| crystal | space group | system | method | remark | result | observed |
|---|---|---|---|---|---|---|
| TeSe | F-43m | - | revTPSS | - | N(E) within ~0.2 eV of E_F 0.969 states/eV per atom; average Fermi velocity 4.790 10⁵ m/s | - |
| LaScGe | I4/mmm | - | LDA+SOC | - | N(E) within ~0.2 eV of E_F 1.306 states/eV per atom | - |
| Fe4Co3Pd | Im-3m | +1.2% shear strain between [001] and [110] | DFT-LDA | - | N(E) within ~0.2 eV of E_F 1.110 states/eV per atom; spin polarization near E_F -72.62 %; largest single-site spin moment (m_max) 2.692 μB; strain energy 0.693 meV per atom; shear stress τ 1.690 GPa | - |
| TaZr2C3 | I4/mmm | - | DFT (PBEsol) | - | N(E) within ~0.2 eV of E_F 0.239 states/eV per atom | - |
| V2S5 (divanadium pentasulfide) | Cmmm | at 1.5 GPa | TPSS | - | N(E) within ~0.2 eV of E_F 0.460 states/eV per atom; spin polarization near E_F 9.57 %; largest single-site spin moment (m_max) 0.701 μB | - |
| As2AlNP2 | P3m1 | - | r2SCAN+rVV10 | - | N(E) within ~0.2 eV of E_F 0.362 states/eV per atom | - |
| PdPtNi2Si4 | Pm | +3% uniaxial strain along [010] | SCAN | - | N(E) within ~0.2 eV of E_F 0.240 states/eV per atom | - |
| Au (gold) | - | - | DFT (PBEsol) | - | N(E) within ~0.2 eV of E_F 0.283 states/eV per atom; average Fermi velocity 13.36 10⁵ m/s; Voigt–Reuss–Hill shear modulus 24.13 GPa; modulus of elasticity (Hill average) 69.25 GPa; elastic stiffness constant C11 195.1 GPa; elastic stiffness constant C12 168.3 GPa | shear modulus 27 GPa (polycrystal, pure, annealed), Young's modulus 78 GPa (fcc), C11 192.5 GPa (fcc, single crystal, 300 K), C12 163.8 GPa (fcc, single crystal, 298 K) |
| BaSrDyNbO6 | F-43m | - | DFT (PBE) | - | N(E) within ~0.2 eV of E_F 0.755 states/eV per atom; spin polarization near E_F -100 %; largest single-site spin moment (m_max) 4.824 μB | - |
| InMnO3 | P63/mmc | - | DFT (PBEsol) | not the ground state | N(E) within ~0.2 eV of E_F 0.162 states/eV per atom; spin polarization near E_F -17.40 %; largest single-site spin moment (m_max) 3.336 μB | InMnO3 (hexagonal manganite, P63cm): ordered moment 3.25 μB (for Mn, 1.5 K, neutron powder diffraction) |
| Nb2CN | Imm2 | - | DFT (PBEsol) | - | N(E) within ~0.2 eV of E_F 0.517 states/eV per atom; average Fermi velocity 3.402 10⁵ m/s | - |
| WC-type NbN | P-6m2 | -4.5% biaxial strain in the (0001) plane, other dimensions held | DFT (PBEsol) | - | N(E) within ~0.2 eV of E_F 0.104 states/eV per atom; strain energy 126.1 meV per atom; mean biaxial stress (tension positive) -46.13 GPa | - |
| AgBPb | P63/mmc | - | rSCAN | - | N(E) within ~0.2 eV of E_F 0.188 states/eV per atom | - |
| GaSnC2 | R-3m | at 7.5 GPa | DFT (PBE) | - | N(E) within ~0.2 eV of E_F 0.448 states/eV per atom; average Fermi velocity 6.318 10⁵ m/s | - |
| Hg2BiBr | R3m | - | SCAN | - | N(E) within ~0.2 eV of E_F 0.168 states/eV per atom; average Fermi velocity 3.482 10⁵ m/s | - |
| W | Im-3m | - | DFT-LDA | - | N(E) within ~0.2 eV of E_F 0.469 states/eV per atom; average Fermi velocity 8.388 10⁵ m/s; Voigt–Reuss–Hill shear modulus 158.1 GPa; modulus of elasticity (Hill average) 410.3 GPa; elastic stiffness constant C11 562.6 GPa; elastic stiffness constant C12 224.3 GPa | shear modulus 150 GPa (soft), Young's modulus 411 GPa (isotropic), C11 523.27 GPa (bcc, single crystal, 300 K, adiabatic), C12 199 GPa (single crystal, 298 K) |